PET-MAD-S 1.6 (machine-learned potential) predicts that CuAg2Sn (Fm-3m) has a volume of 17 Å³ per atom.

GGA-PBEsol gives Al2C2Ca (P-3m1, No. 164) an energy of formation of -0.3 eV per atom.

DFT-LDA predicts that HfSeTe (R3m, No. 160) has a mean Fermi velocity of 2.661 10⁵ m/s.

GGA-PBEsol gives B2 cobalt monoaluminide (-1% uniaxial strain along [001]) a resistivity from phonons at 300 K (in the basal plane) of 3.749 μΩ cm, a resistivity from phonons at 300 K (along c) of 3.872 μΩ cm, an electron-phonon coupling constant λ of 0.064 and an electrons' mean free path at 300 K of 63.86 nm. Measurements on unstrained CoAl (Pm-3m) find a resistivity of 14 μΩ cm (295 K).

EAM (force field) gives gamma-titanium monoaluminide (P4/mmm, No. 123) (at 10 GPa) a lowest optical phonon at the zone centre (negative if imaginary) of 213.7 cm⁻¹.

GGA-PBEsol gives zinc-blende indium monophosphide (F-43m, No. 216) a Poisson's ratio (Hill average) of 0.292, a longitudinal speed of sound in a polycrystal of 4.777 km/s, a transverse speed of sound in a polycrystal of 2.591 km/s and an elastic Debye temperature of 292.8 K. In the lab, it shows a Poisson's ratio of 0.369 (zincblende, single crystal, 300 K, stress and transverse strain within {111} plane, from measured elastic constants, ultrasonic wave velocities), a longitudinal speed of sound of 4.99 km/s, a transverse speed of sound of 3.1 km/s (zincblende, 300 K) and a Debye temperature of 321 K.

DFT-LDA predicts that AuSnY (P6_3mc, No. 186) (remark: doubtful: it includes the strain energy of another functional's geometry) has an energy of formation of -0.9 eV per atom.

PBE+D3(BJ) predicts that fluorite-type strontium difluoride (-2.4% biaxial strain in the (001) plane, other dimensions held) has a calculated smallest direct gap of 7.265 eV.

DFT-LDA predicts that rock-salt NaF (Fm-3m) has a calculated band gap of 6.3 eV. Experimentally, NaF (Fm-3m) has an optical gap of 10.71 eV.

DFT-LDA predicts that AlCMoW (P3m1, No. 156) has a volume of 13 Å³ per atom.

HSE predicts that CdI2 (R-3m) has a calculated band gap of 3.0 eV. Experimentally, CdI2 (phase not stated) has a band gap of 3.48 eV.

GGA-PBEsol gives antifluorite sodium monosulfide a calculated band gap of 2.4 eV.